GGA-PBEsol predicts that HgPb2Sn in Cm (at 4.5 GPa) has a distance from lead to the furthest atom in its first coordination sphere of 3.448 Å and a volume change of -7.315 %.
GGA-PBEsol predicts that TaMoCo6 in P-6m2 has a cell volume per atom of 11.4 Å³ per atom.
PBE0@PBE predicts that TlAsI4 in Cmmm (on the lattice of TlSbI4) has a theoretical Eg (direct) of 1.748 eV.
DFT-LDA predicts that ZrGeSi2O8 in C2 has a theoretical band gap of 4.50 eV.
GGA-PBE gives MoFe2Al in I4/mmm a unit-cell edge length a of 4.193 Å, a lattice parameter c of 5.754 Å, a density of 7.700 g cm⁻³, a mean NN distance of 2.543 Å, a d_min(Mo–first shell) of 2.543 Å and a distance from molybdenum to the furthest atom in its first coordination sphere of 2.543 Å.
optB88-vdW gives La2MnSiO6 in P4/mmm (remark: doubtful: it includes the strain energy of another functional's geometry) a formation energy per atom of -3.16 eV atom⁻¹.
GGA-PBEsol gives ordered ZnSe0.5Te0.5 in P-4m2 a theoretical band gap of 0.91 eV. In the lab, ZnSe0.5Te0.5 (alloy, F-43m) shows a band gap of 2.3 eV.
r²SCAN+SOC predicts that double perovskite LiSr2ReO6 in Fm-3m (remark: doubtful) has a mh* (harmonic average over directions) of 1.687 m0.
r²SCAN predicts that ordered Hf0.5Zr0.5O2 in Pmn21 has a formation energy per atom of -3.82 eV atom⁻¹.
SevenNet-0 (machine-learned potential) gives ordered In1.5Al0.5TlSb3 in C222 a cell volume per atom of 36.4 Å³ per atom.
GGA-PBEsol predicts that zinc blende cadmium(II) selenide (-1.5% biaxial strain in the (111) plane) has a cell volume per atom of 27.8 Å³ per atom. Experiment gives unstrained CdSe (P63mc) a volume of 28.05 Å³/atom (diffraction).
PET-MAD-S 1.6 (machine-learned potential) gives ordered W0.5Mo0.5Ge0.75Si1.25 in Pm a wavenumber of the lowest-lying optical phonon at the Brillouin zone centre (negative if imaginary) of 136.2 cm⁻¹.
GGA-PBEsol gives Ag2CuSn in P-6m2 a theoretical band gap of 0.00 eV.
r²SCAN gives rhombohedral barium metatitanate (remark: doubtful) a mh* (harmonic average over directions) of 1.210 m0.
GGA-PBEsol predicts that Mn6TeSe5 in R32 has a magnetization M of 0.00 Bohr magnetons per atom.
CHGNet 0.3.0 (machine-learned potential) predicts that MgCoO2 in P3m1 (remark: not the ground state; without LO-TO splitting) has an ω_max(Γ) of 441 cm⁻¹.
GGA-PBEsol gives TiNbSi4 in Amm2 a cell volume per atom of 14.3 Å³ per atom.
WC predicts that zinc blende cadmium monosulfide (remark: doubtful: it includes the strain energy of another functional's geometry) has a total energy per atom referenced to the wurtzite (B4) structure of 1.88 meV atom⁻¹.
SevenNet-0 (machine-learned potential) predicts that CoNi2Si6 in Immm (-0.75% biaxial strain in the (001) plane) has a cell volume per atom of 13.1 Å³ per atom.
GGA-PBE predicts that Co3Cu in P-6m2 has a theoretical band gap of 0.00 eV.
EAM (force field) gives CuZr2 in I4/mmm (remark: doubtful: it relaxed to a cell whose proportions differ from the given one's by over 8%) a cell volume per atom of 18.4 Å³ per atom. In experiments on it, the volume is 19.33 Å³/atom (diffraction).
optB88-vdW gives GeSi2C2Sn in Cm (+1.5% uniaxial strain along [010], other dimensions held) a density of states within about 0.2 eV of the Fermi energy of 0.043 states/eV per atom.
GFN1-xTB (tight binding) predicts that ordered GaP0.375As0.375Sb0.25 in Pm has a bulk modulus of 61 GPa.
GGA-PBEsol predicts that Ru5CuAl6 in Cmmm has a cell volume per atom of 13.2 Å³ per atom.